rhombohedral SrB₂PtO₆ (R3̄, rhombohedral) (+1% biaxial strain in the (11-20) plane) was studied in PET-MAD-S 1.6 (machine-learned potential), where its energy relative to the unstrained cell equals 1.424 meV/atom and its mean in-plane stress, positive in tension equals 1.919 GPa.
Within r²SCAN, HgAlSeI (P3m1) is found to have a hole mass (harmonic mean over directions) of 0.684 m_e.
B2AsSb (R3m) (+1.5% uniaxial strain along [1-100]) was studied in SOGGA, where its calculated smallest direct gap equals 1.212 eV.
bromellite (BeO) (+1.8% shear strain between [0001] and [1-100]) was studied in r2SCANh, where its calculated band gap equals 9.41 eV. Measurements on unstrained BeO (wurtzite, P63mc) find a band gap of 10.6 eV.
tetragonal MgV₂Ga₄ (I4/mmm, tetragonal) was studied in r²SCAN, where its density of states within about 0.2 eV of the Fermi level equals 0.432 states/eV per atom.
cubic Ru₃Pt (Pm3̄m, cubic) was studied in MACE-MPA-0 (machine-learned potential), where its formation energy equals 0.08 eV per atom.
Within PBEsol, Pt3Pd3Ag3In2Ga (Cmm2) is found to have a volume of 15.9 Å³ per atom.
Within HSE06, orthorhombic MoNi₅ (Cmmm, orthorhombic) (at 4 GPa) is found to have a lowest optical phonon at the zone centre (negative if imaginary) of 167.6 cm⁻¹.
trigonal Ta₂WSiC₄ (P3m1, trigonal) (+0.8% biaxial strain in the (0001) plane) was studied in r²SCAN, where its density of states within about 0.2 eV of the Fermi level equals 0.471 states/eV per atom, its energy relative to the unstrained cell equals 1.806 meV/atom and its mean in-plane stress, positive in tension equals 2.607 GPa.
tetragonal CoPt₇ (I4/mmm, tetragonal) was studied in r²SCAN, where its density equals 19.83 g/cm³, its mean distance to the nearest neighbour equals 2.728 Å, its lattice constant a equals 3.894 Å, its lattice constant c equals 15.73 Å and its mean distance from the Pt site to its 12 nearest neighbours equals 2.768 Å.
hexagonal YHf₂B₆ (P6/mmm, hexagonal) was studied in RPA@r2SCAN, where its formation energy equals -0.89 eV per atom.
tetragonal CaMgSi₂P₄ (I4̄, tetragonal) was studied in PET-OMat-S (machine-learned potential), where its highest zone-centre vibration of the computed cell equals 495.4 cm⁻¹.
tetragonal Sr₃Al₂O₆ (I4/mmm, tetragonal) was studied in LAK, where its mean electron effective mass equals 0.64 electron masses.
SrLaSi2 (Pmc21) was studied in PBEsol, where its formation energy equals -0.61 eV per atom.
Within r²SCAN, tetragonal PtPd₃Mn₄ (I4/mmm, tetragonal) (-3.6% uniaxial strain along [100]) (remark: doubtful) is found to have an energy relative to the unstrained cell of 8.427 meV/atom.
w-BN (P6₃mc, hexagonal) (+1.5% shear strain between [11-20] and [1-100]) was studied in DD-r2SCANH, where its calculated band gap equals 7.36 eV. As measured, unstrained BN (phase not stated) has a band gap of 5.9 eV (298 K).
rhombohedral Cd₅Se₂Te₃ (R3m, rhombohedral) was studied in Stillinger-Weber (force field) (remark: without LO-TO splitting), where its highest zone-center phonon frequency equals 242 cm⁻¹.
Within WC, monoclinic Rb₂CaCd₂Te₄ (C2/m, monoclinic) is found to have a calculated band gap of 1.29 eV.
Er2ScInO (P4/mmm) was studied in PBEsol, where its spin polarisation near the Fermi level equals -82.90 % and its largest spin moment on one atom equals 2.429 μB.
trigonal GeSiC (P3m1, trigonal) (-1% uniaxial strain along [0001]) was studied in MACE-MPA-0 (machine-learned potential) (remark: without LO-TO splitting), where its highest zone-center phonon frequency equals 649 cm⁻¹.
monoclinic Sn₄SSe₂Te (C2/m, monoclinic) (on the lattice of Pb4SSe2Te) was studied in HISS, where its calculated smallest direct gap equals 0.278 eV.
NiGe2 (Pnnm) (on the lattice of PtGe2) was studied in LDA, where its density of states within about 0.2 eV of the Fermi level equals 0.495 states/eV per atom.
wolframite-type ScTaO₄ (P2/c, monoclinic) was studied in r²SCAN, where its lowest optical phonon at the zone centre (negative if imaginary) equals 115.6 cm⁻¹.
Within PBEsol, monoclinic PbCdSn₂Se₄ (C2/m, monoclinic) (remark: without LO-TO splitting) is found to have a highest zone-center phonon frequency of 149 cm⁻¹.
Within LDA, rhombohedral Lu₂TeH₄ (R3̄m, rhombohedral) (remark: doubtful: the gap is so narrow that the bands may be inverted) is found to have a mean electron effective mass of 0.58 electron masses.
monoclinic YSbS₃ (P2₁/m, monoclinic) was studied in PBEsol, where its mean electron effective mass equals 0.73 electron masses.
Within LDA+U, CrCdGaF6 (P312) (remark: doubtful: it relaxed to a cell whose proportions differ from the given one's by over 8%) is found to have a lowest optical phonon at the zone centre (negative if imaginary) of 43.29 cm⁻¹.
Na2YBiO4 (P2/m) (at 5 GPa) was studied in HSE06, where its volume equals 13.6 Å³ per atom.
Within PBEsol, tetragonal HfNb₂VC₄ (I4/mmm, tetragonal) (remark: without LO-TO splitting) is found to have a highest zone-center phonon frequency of 660 cm⁻¹.
Within PBE0, tetragonal GeSiO₄ (I4₁md, tetragonal) (+1% uniaxial strain along [110]) is found to have a calculated band gap of 5.98 eV.
orthorhombic Ca₂AgPtIn₄ (Amm2, orthorhombic) was studied in SG4, where its formation energy equals -0.53 eV per atom.
Within revTPSS, monoclinic CSi₅ (C2/m, monoclinic) (remark: doubtful: it includes the strain energy of another functional's geometry) is found to have a formation energy of 0.12 eV per atom.